Calculated properties

Within DFT-LDA, spinel WNa2O4 (compare: elements) is found to have a LDA equilibrium volume of 12.73 Å³/atom and an E_f (LDA) of -2.378 eV atom⁻¹. When it is measured, the volume is 13.59 Å³/atom (298 K, diffraction) and the formation enthalpy is -1547 kJ/mol (cubic, 298 K).
U2Co5B4 [Fmmm] (compare: mixture) was studied in DFT-LDA, where its LDA equilibrium volume equals 10.48 Å³/atom, its E_f (LDA) equals -0.423 eV atom⁻¹ and its maximum local magnetic moment (LDA) equals 0.79 μ_B.
rhombohedral InO3H3 [#161] (compare: structure) was studied in DFT-LDA, where its LDA equilibrium volume equals 8.61 Å³/atom and its E_f (LDA) equals -1.470 eV atom⁻¹. Experimentally, InO3H3 (Im-3) has a formation enthalpy of -895 kJ/mol (298 K).